Computed values

3C-silicon carbide (F4̄3m), (111)-plane biaxial strain: +2%
functional: LDA
calculated min. direct gap: 4.306 eV
observed: unstrained SiC (3C, F-43m): smallest direct gap = 6.0 eV (298 K)

PbGe₃ (P4̄m2)
functional: PBEsol
frequency of the lowest Γ-point optical mode (negative values denote imaginary frequencies): 41.48 cm^-1

zinc blende indium antimonide (F4̄3m)
functional: PBE
a: 6.641 Å
crystal density: 5.365 g/cc
average nearest-neighbor distance ⟨d_NN⟩: 2.876 Å
observed: a = 6.479 Å (cubic), density = 5770 kg/m³ (cubic -43m)

cuprite cuprous oxide, (001)-plane biaxial strain: +4.5%
functional: PET-OMAD-S+D3(BJ) (machine-learned potential)
frequency of the lowest Γ-point optical mode (negative values denote imaginary frequencies): 67.01 cm^-1

ordered CuTe₀.₅Se₀.₅ (P6̄m2), at a pressure of 6 GPa
functional: PBE
a: 4.094 Å
lattice constant c: 17.59 Å
crystal density: 6.510 g/cc
average nearest-neighbor distance ⟨d_NN⟩: 2.419 Å
average distance from the Te site to its first coordination shell: 2.474 Å

orthorhombic magnesium silicon nitride (Pna2₁), under uniaxial strain of +2.4% in the [010] direction, other dimensions fixed
functional: PBEsol
energy difference ΔE with respect to the unstrained lattice: 5.589 meV per atom
applied uniaxial stress (σ > 0 for tension): 6.880 GPa

Sr₂VAl₃O₈ (P2₁)
functional: r²SCAN
largest on-site spin moment: 1.800 Bohr magnetons

Li2PdO2 (C2/c)
functional: LDA
near-Fermi-level density of states (DOS, window half-width ≈ 0.4 eV): 0.528 states/eV per atom

ordered In₀.₅Al₀.₅N (P3m1)
functional: PBE
V/N: 13 Å³ per atom

Sn₂CGe (Cm)
functional: PBEsol
formation enthalpy: 0.6 eV/atom

Sn₂GePb₅ (Pmm2), (001)-plane biaxial strain: +2%
functional: LDA
near-Fermi-level density of states (DOS, window half-width ≈ 0.2 eV): 0.225 states/eV per atom

Y₃In₂Al₂GaN₈ (Cm), under uniaxial strain of -2.4% in the [100] direction
functional: PBEsol
calculated energy gap: 1.3 eV

Li₄Mn₄PAs₃ (Amm2)
functional: PBEsol
crystal density: 4.960 g/cc
average nearest-neighbor distance ⟨d_NN⟩: 2.434 Å
a: 3.659 Å
lattice constant b: 7.303 Å
lattice constant c: 12.61 Å
average distance from the Mn site to its 4 nearest neighbors: 2.360 Å

2H-molybdenum ditelluride (P6₃/mmc), under uniaxial strain of +1.2% in the [11̄00] direction
functional: rVV10
V/N: 27 Å³ per atom
observed: unstrained MoTe2 (P63/mmc): volume = 24.96 Å³/atom (diffraction)

ordered Ge₁.₅Si₁.₅N₄ (C2)
functional: r²SCAN
crystal density: 4.727 g/cc
average nearest-neighbor distance ⟨d_NN⟩: 1.760 Å
a: 9.356 Å
lattice constant b: 6.633 Å
lattice constant c: 6.572 Å
conventional unit-cell parameter β: 134.5 deg

LaAlO₃ (lanthanum aluminate) (P3m1)
functional: SevenNet-l3i5+D3(BJ) (machine-learned potential)
formation enthalpy: -2.9 eV/atom
observed: LaAlO3 (perovskite, R-3c): formation enthalpy = -1801.6 kJ/mol (298 K)

Mg₃PCl₃ (Pm3̄m)
functional: PBEsol
calculated min. direct gap: 2.319 eV

Ti2Si3C5 (P3m1)
functional: r²SCAN
formation enthalpy: -0.3 eV/atom

LiZnNbO4 (P4122)
functional: PBEsol
V/N: 11 Å³ per atom
observed: volume = 11.09 Å³/atom (diffraction)

Co3RuSi4 (R3)
functional: PBE
V/N: 12 Å³ per atom

BaS₂ (barium disulfide) (I4/mmm)
functional: PBE
CBM effective mass: 0.52 m0

Cs3BrI2 (P4/mmm), +0.5% biaxial strain in the (001) plane
functional: PBEsol
frequency of the lowest Γ-point optical mode (negative values denote imaginary frequencies): 25.91 cm^-1

Ba2Ta2O7 (Imma), +0.75% biaxial strain in the (010) plane
functional: HSE06@PBE
calculated min. direct gap: 5.074 eV

ordered W₀.₅Mo₀.₅S₂ (P6̄m2), (0001)-plane biaxial strain: +3%
functional: GFN1-xTB (tight binding)
remark: doubtful: it relaxed to a cell whose proportions differ from the given one's by over 8%
directionally averaged hole effective mass (harmonic mean): 0.642 m0
energy difference ΔE with respect to the unstrained lattice: 19.63 meV per atom
average in-plane stress (σ_xx + σ_yy)/2 (tensile > 0): 5.788 GPa